Computed values

As measured, unstrained RbYS2 (R-3m) has a = 4.044 Å (X-ray diffraction). At the DFT-PBEsol level, RbYS2 in R-3m (-1% biaxial strain in the (0001) plane) shows a lattice constant a of 3.977 angstrom, a lattice constant c of 22.80 angstrom, a D_calc of 3.805 g cm⁻³, an average distance from each atom to its closest neighbor of 2.865 angstrom, a minimum first-shell coordination distance d_min of S of 2.732 angstrom and a maximum distance from S to its first-shell neighbors of 2.732 angstrom.
In the lab, LaNbO4 (monoclinic fergusonite, C2/c) shows a = 5.558, b = 11.529, c = 5.201 Å (300 K, I2/a setting, powder XRD, on the paper's own axes). In the lab, LaNbO4 (monoclinic, C2/c) at ambient pressure shows a density of 5.906 g/cm³ (powder, X-ray density, XRD unit cell). At the DFT-PBEsol level, m-lanthanum niobate (under an applied pressure of 8 GPa) shows a lattice constant a of 7.107 angstrom, a lattice constant b of 11.10 angstrom, a lattice constant c of 5.072 angstrom, a D_calc of 6.380 g cm⁻³, an average distance from each atom to its closest neighbor of 1.964 angstrom and a minimum first-shell coordination distance d_min of La of 2.383 angstrom.
In experiments on unstrained CaCN2 (R-3m), a = 3.701, c = 14.714 Å (diffraction) and the density is 2.29 g/cm³ (given as specific gravity). At the DFT-PBEsol level, CaCN2 in R-3m (+0.75% biaxial strain in the (0001) plane) shows a lattice constant a of 3.684 angstrom, a lattice constant c of 14.71 angstrom, a D_calc of 2.308 g cm⁻³, an average distance from each atom to its closest neighbor of 1.539 angstrom, a minimum first-shell coordination distance d_min of C of 1.235 angstrom and a maximum distance from C to its first-shell neighbors of 1.235 angstrom.
In the lab, V3Ir (Pm-3n) shows a = 4.79 Å (A15). At the DFT-PBEsol level, A15 V3Ir shows a lattice constant a of 4.729 angstrom, a D_calc of 10.83 g cm⁻³ and an average distance from each atom to its closest neighbor of 2.434 angstrom.
At the PBE+D3(BJ) level, GaBNAs in P-6m2 (+0.5% biaxial strain parallel to (0001)) shows a lattice constant a of 3.310 angstrom, a lattice constant c of 6.679 angstrom, a D_calc of 4.440 g cm⁻³, an average distance from each atom to its closest neighbor of 1.911 angstrom, a minimum first-shell coordination distance d_min of N of 1.911 angstrom and a maximum distance from N to its first-shell neighbors of 1.911 angstrom.
According to DFT-PBEsol, ScInN2 in P-4m2 has a lattice constant a of 3.494 angstrom, a lattice constant c of 4.834 angstrom, a D_calc of 5.284 g cm⁻³, an average distance from each atom to its closest neighbor of 2.107 angstrom, a minimum first-shell coordination distance d_min of In of 2.162 angstrom and a maximum distance from In to its first-shell neighbors of 2.162 angstrom.
At the DFT-PBEsol level, GaBPSb in P3m1 (ε_[0001] = -4.5%, uniaxial) shows a lattice constant a of 3.761 angstrom, a lattice constant c of 5.981 angstrom, a D_calc of 5.287 g cm⁻³, an average distance from each atom to its closest neighbor of 2.123 angstrom, a minimum first-shell coordination distance d_min of B of 1.947 angstrom and a maximum distance from B to its first-shell neighbors of 1.947 angstrom.
As measured, Ca2ZnN2 (I4/mmm) has a = 3.583, c = 12.658 Å (powder X-ray diffraction). At the DFT-PBEsol level, Ca2ZnN2 in I4/mmm shows a lattice constant a of 3.550 angstrom, a lattice constant c of 12.46 angstrom, a D_calc of 3.670 g cm⁻³ and an average distance from each atom to its closest neighbor of 2.044 angstrom.
Measurements on Sr3NSb (cubic antiperovskite, Pm-3m) at ambient pressure find a = 5.173 Å. At the DFT-PBEsol level, cubic antiperovskite Sr3NSb (under an applied pressure of 2 GPa) shows a lattice constant a of 5.070 angstrom, a D_calc of 5.080 g cm⁻³, an average distance from each atom to its closest neighbor of 2.745 angstrom, a minimum first-shell coordination distance d_min of Sr of 2.535 angstrom, a maximum distance from Sr to its first-shell neighbors of 2.535 angstrom and a change in cell volume of -3.537 %.
According to DFT-PBEsol, YGaN2 in P3m1 (-3% biaxial strain parallel to (0001)) has a lattice constant a of 3.414 angstrom, a lattice constant c of 5.626 angstrom, a D_calc of 5.458 g cm⁻³, an average distance from each atom to its closest neighbor of 2.009 angstrom, a minimum first-shell coordination distance d_min of Y of 2.141 angstrom and a maximum distance from Y to its first-shell neighbors of 2.304 angstrom.
At the DFT-PBEsol level, GaAl2N3 in I-4m2 shows a lattice constant a of 3.127 angstrom, a lattice constant c of 13.21 angstrom, a D_calc of 4.258 g cm⁻³ and an average distance from each atom to its closest neighbor of 1.903 angstrom.
In experiments on Ta0.5Hf0.5C (alloy, rock salt, Fm-3m), the density is 13.6 g/cm³ (X-ray diffraction). According to DFT-PBEsol, HfTaC2 in P-3m1 has a lattice constant a of 3.176 angstrom, a lattice constant c of 5.582 angstrom, a D_calc of 13.06 g cm⁻³ and an average distance from each atom to its closest neighbor of 2.286 angstrom.